First-principles data

- RaOs2O6 (space group Cmcm): DFT (r2SCAN) volume per atom 14.1 Å³/atom
- BePdF6 (space group P-1): r²SCAN+rVV10 volume per atom 11.1 Å³/atom
- Ca2Ni3Ge2Si2 (space group Cmcm): DFT (r2SCAN) volume per atom 16.5 Å³/atom
- CuZnAlCrSe4 (space group C2): r²SCAN+rVV10 volume per atom 22.2 Å³/atom
- Ag2CrO4 (space group I-42d): r²SCAN+U volume per atom 14.2 Å³/atom [lab value: Ag2CrO4 (Pnma): volume 13.99 Å³/atom (diffraction)]
- CsCrBr3 (space group C2/c): DFT (PBE) volume per atom 34.6 Å³/atom [lab value: CsCrBr3 (P63mc): volume 32.44 Å³/atom (diffraction)]
- PrIrGe (space group Pnma): DFT (PBE) volume per atom 20.6 Å³/atom
- TlUO3 (space group Pm-3m): hybrid DFT (HSE06) volume per atom 16.1 Å³/atom
- SrTa2Nb2O6 (space group P4/mmm): DFT (r2SCAN) volume per atom 12.7 Å³/atom
- RbNa2AuO2 (space group Pnnm): r²SCANh volume per atom 18.7 Å³/atom [lab value: volume 18.90 Å³/atom (diffraction)]
- BaGa2SnSe6 (space group P1): DFT (PBEsol) volume per atom 27.2 Å³/atom
- CaRhBe (space group Pnma): DFT (PBE) volume per atom 17.4 Å³/atom